TaIrGe (F-43m): calculated and measured properties

### Lattice constant a
| source | value | notes |
|---|---|---|
| r2SCAN meta-GGA | 5.984 Å | calculated |
| lab | 5.966 Å | cubic half-Heusler (LiAlSi-type), powder XRD |

### Band gap
| source | value | notes |
|---|---|---|
| DFT (PBE) | 0.94 eV | calculated |
| DFT (PBEsol) | 0.90 eV | calculated |
| DD-RSH-CAM | 1.43 eV | calculated |
| GW (G0W0@PBEsol) | 1.27 eV | calculated |
| DFT-LDA | 0.94 eV | calculated |
| MN12-L | 1.10 eV | calculated |
| AK13 | 1.09 eV | calculated |
| r²SCAN+D4 | 1.17 eV | calculated |
| mBJ | 1.10 eV | calculated |
| HSE12s | 1.62 eV | calculated |
| r2SCAN meta-GGA | 1.17 eV | calculated |
| mTASK | 1.46 eV | calculated |
| B3PW91 | 2.05 eV | calculated |
| HSE06 hybrid DFT | 1.62 eV | calculated |
| lab | 1.64 eV | cubic half-Heusler (LiAlSi-type), ceramic, 300 K, UV-vis diffuse reflectance |